Formula, Space group, Case, experiment, Theory, Remark, Result
BaCuTeF, P4/nmm, -, -, DFT-PBEsol, doubtful, direction-averaged optical dielectric constant 7.133; zero-frequency electronic refractive index (directional average) 2.671
K2NaAlF6, Fm-3m, -2.25% biaxial strain in the (111) plane, "unstrained K2NaAlF6 (elpasolite, Fm-3m): refractive index = 1.376 (at 589 nm)", DFT-PBE, -, direction-averaged optical dielectric constant 2.014; zero-frequency electronic refractive index (directional average) 1.419; Δn (n_e − n_o) 0.000
PbSrO2, Pma2, -, -, DFT-PBEsol, doubtful, direction-averaged optical dielectric constant 6.698; zero-frequency electronic refractive index (directional average) 2.588
SnHfO4, Cmmm, "(001) in-plane biaxial strain of +3%, no out-of-plane cell relaxation", -, DFT-r2SCAN, -, direction-averaged optical dielectric constant 4.349
ordered In0.5Al0.5N, P3m1, -, -, DFT-PBEsol, doubtful, direction-averaged optical dielectric constant 6.370
SnGeO4, Cmmm, -, -, DFT-PBEsol, doubtful, direction-averaged optical dielectric constant 4.648
fluorite-type PbF2, -, -, "electronic permittivity = 2.9 (fluorite, approximate value), refractive index = 1.7663 (β, at 589.593 nm, 291.65 K)", PW91, -, direction-averaged optical dielectric constant 3.223; zero-frequency electronic refractive index (directional average) 1.795; Δn (n_e − n_o) 0.000
cubic perovskite TiBaO3, -, -, "refractive index = 2.4 (cubic, single crystal, approximate, above Curie point, interferometry); TiBaO3 (P4mm): electronic permittivity = 5.76 (approximate, square of visible refractive index 2.4); TiBaO3 (phase not stated): size of the birefringence = 0.061 (single crystal, at 546 nm, melt-grown, ferroelectric phase)", DFT-PBEsol, -, direction-averaged optical dielectric constant 6.788; zero-frequency electronic refractive index (directional average) 2.605; Δn (n_e − n_o) 0.000
YSc2In2N5, Imm2, -1% biaxial strain in the (001) plane, -, DFT (LDA), doubtful, direction-averaged optical dielectric constant 9.963; zero-frequency electronic refractive index (directional average) 3.156
zinc-blende ZnSe, F-43m, (111) in-plane biaxial strain of -1%, "unstrained ZnSe (F-43m): electronic permittivity = 5.9, refractive index = 2.41 (mid-infrared)", DFT-PBE, doubtful, direction-averaged optical dielectric constant 7.332; zero-frequency electronic refractive index (directional average) 2.708
ordered In0.25Ga0.5Al0.25P, Amm2, "(100) in-plane biaxial strain of -3%, no out-of-plane cell relaxation", -, DFT-PBEsol, doubtful, direction-averaged optical dielectric constant 9.946; zero-frequency electronic refractive index (directional average) 3.154
B2 CsCl, -, at 2 GPa, "CsCl (Pm-3m) at ambient pressure: electronic permittivity = 2.6 (table mostly at 300 K); CsCl (cubic, Pm-3m) at ambient pressure: refractive index = 1.6418 (at 589 nm, 298 K)", DFT (LDA), -, direction-averaged optical dielectric constant 3.326; zero-frequency electronic refractive index (directional average) 1.824; Δn (n_e − n_o) 0.000
zinc-blende BP, -, -, electronic permittivity = 8.6 (zincblende), DFT-PBE, -, direction-averaged optical dielectric constant 9.191
ordered Mg0.25Zn0.75O, P3m1, uniaxial [0001] strain of -2%, -, DFT-PBEsol, doubtful, direction-averaged optical dielectric constant 4.417; zero-frequency electronic refractive index (directional average) 2.102
CuY2CsS4, Cmcm, -, -, DFT-PBEsol, doubtful, direction-averaged optical dielectric constant 6.779
TeSe5, P1, uniaxial [001] strain of -2%, -, DFT-PBEsol, doubtful, direction-averaged optical dielectric constant 30.55; zero-frequency electronic refractive index (directional average) 5.527
InScYN3, P3m1, -, -, DFT (LDA), -, direction-averaged optical dielectric constant 9.419; zero-frequency electronic refractive index (directional average) 3.069
PdNa2C2, P-3m1, "(0001) in-plane biaxial strain of +2%, no out-of-plane cell relaxation", -, DFT-PBEsol, doubtful, direction-averaged optical dielectric constant 7.831; zero-frequency electronic refractive index (directional average) 2.798
CdS, P6_3mc, -, "CdS (wurtzite, P63mc): electronic permittivity = 5.32 (298 K)", DFT-PBEsol, doubtful, direction-averaged optical dielectric constant 6.393
ordered Cd0.5Zn0.5S, P-4m2, cell parameters taken from CdZnSe2, -, DFT-PBE, doubtful, direction-averaged optical dielectric constant 6.574; zero-frequency electronic refractive index (directional average) 2.564
alpha-Si3N4, -, (10-10) in-plane biaxial strain of -1.5%, unstrained Si3N4 (phase not stated): electronic permittivity = 4, DFT-r2SCAN, -, direction-averaged optical dielectric constant 4.011
TlPbI3, Cmcm, -, -, DFT-PBEsol, -, direction-averaged optical dielectric constant 7.110; zero-frequency electronic refractive index (directional average) 2.667
NbAu3Se4, P-43m, -, -, DFT-PBE, doubtful, direction-averaged optical dielectric constant 8.454
ordered Sc0.5Ga0.5N, R-3m, cell parameters taken from ScInN2, -, DFT-PBEsol, -, direction-averaged optical dielectric constant 10.13
KAlF4, I-4m2, +4.5% shear strain between [100] and [001], -, r2SCAN+D4, -, direction-averaged optical dielectric constant 1.770
Zn2MgO3, P3m1, -, -, DFT-PBEsol, doubtful, direction-averaged optical dielectric constant 4.292; zero-frequency electronic refractive index (directional average) 2.072
wurtzite AlAs, P6_3mc, -, "AlAs (sphalerite, F-43m): electronic permittivity = 8.16 (extrapolated to high frequency)", PBE+D2, -, direction-averaged optical dielectric constant 9.374
InSc4YN6, Cm, "[010], [001] shear strain component = +3.6%", -, DFT-r2SCAN, doubtful, direction-averaged optical dielectric constant 8.793; zero-frequency electronic refractive index (directional average) 2.965
FeRuS4, P2/m, -, -, DFT-PBEsol, doubtful, direction-averaged optical dielectric constant 19.17; zero-frequency electronic refractive index (directional average) 4.379
MgCdTe2, P3m1, -, -, DFT-PBE, doubtful, direction-averaged optical dielectric constant 6.871
ZnSnO3, R3c, "+3% biaxial strain in the (0001) plane, other dimensions held", -, DFT (LDA), doubtful, direction-averaged optical dielectric constant 5.886; zero-frequency electronic refractive index (directional average) 2.426
KI, Pm-3m, -, "KI (Fm-3m): refractive index = 1.6201 (at 10020 nm, 298 K); KI (NaCl structure, Fm-3m): electronic permittivity = 2.69 (square of refractive index)", DFT-PBE, -, direction-averaged optical dielectric constant 3.217; zero-frequency electronic refractive index (directional average) 1.794; Δn (n_e − n_o) 0.000